First-principles data

formula & symmetry & system & functional & result & lab value \\
\hline
Pd$_{2}$S & P6$_{3}$/mmc & - & HSE06 & E$_{f}$ -0.22 eV/atom & - \\
AuHfSi$_{2}$ & P4/nmm & - & r²SCAN & calculated VBM–CBM gap 0.00 eV & - \\
CoFeSc$_{2}$ & P4/mmm & - & PBEsol & E$_{f}$ -0.21 eV/atom & - \\
C4H5NO3 & P212121 & at 4 GPa & HSE06+D3 & a-axis length 5.132 angstrom; unit cell dimension b 6.701 angstrom; cell length c 11.74 angstrom; density 1.893 g/cc; mean nearest-neighbor separation 1.134 angstrom; shortest H nearest-neighbour distance 1.010 angstrom & C4H5NO3 (P212121): a = 7.276, b = 7.67, c = 8.947 Å (295 K, diffraction, on the paper's own axes) \\
HgCdZn$_{2}$Se$_{4}$ & I$\bar{4}$2m & - & PET-OMAD-S (machine-learned potential) & Voigt–Reuss–Hill shear modulus 20.88 GPa; aggregate Young's modulus Y (VRH) 55.68 GPa; single-crystal elastic constant C11 71.78 GPa; single-crystal elastic constant C12 46.68 GPa; single-crystal elastic constant C13 47.70 GPa; single-crystal elastic constant C33 74.17 GPa & - \\
CH$_{5}$NSe$_{2}$ & Pc & under an applied pressure of 4 GPa & HSEsol & calculated VBM–CBM gap 1.42 eV & - \\
C$_{6}$H$_{4}$S$_{4}$ & P2$_{1}$/c & under an applied pressure of 3 GPa & r²SCAN+D3(BJ) & V/N 11.7 Å³/atom & C6H4S4 (P21/c) at ambient pressure: volume 13.96 Å³/atom (150 K, diffraction) \\
CuMn$_{4}$Hf$_{5}$ & P4/mmm & - & r²SCAN & E$_{f}$ -0.06 eV/atom & - \\
ZnCd$_{2}$MgS$_{4}$ & P$\bar{4}$2m & - & AM05 & lowest zone-center optical phonon frequency (negative if imaginary) 48.78 cm^-1 & - \\
Ti$_{2}$ZrHfO$_{8}$ & P$\bar{4}$2m & - & HSE06 & a-axis length 4.910 angstrom; cell length c 5.170 angstrom; density 6.574 g/cc; mean nearest-neighbor separation 1.969 angstrom & - \\
ordered CaI$_{1.5}$Br$_{0.5}$ & P$\bar{3}$m1 & - & PBEsol & direction-averaged hole mass m$_{h}$ (harmonic mean) 0.599 m₀; single-crystal elastic constant C11 -2.56 GPa; single-crystal elastic constant C12 87.11 GPa; single-crystal elastic constant C13 11.10 GPa; single-crystal elastic constant C33 25.78 GPa & - \\
Zn$_{6}$Cd$_{3}$BeS$_{10}$ & Pm & - & PBEsol & electron effective mass m* 0.17 m₀ & - \\
Ni$_{12}$Fe$_{3}$Mn & P4/mmm & - & HISS & V/N 11.3 Å³/atom & - \\
ordered GaAs$_{0.4}$Sb$_{0.6}$ & R3m & - & PBEsol & V/N 26.2 Å³/atom & - \\
ordered Ti$_{2}$Zn$_{0.5}$Cd$_{0.5}$ & Pmmn & - & r²SCAN & V/N 17.1 Å³/atom & - \\
AuCuNiSr & Pm & - & HSE06 & mean density of states in a window of roughly ±0.2 eV centred on E$_{F}$ 0.277 states/eV per atom & - \\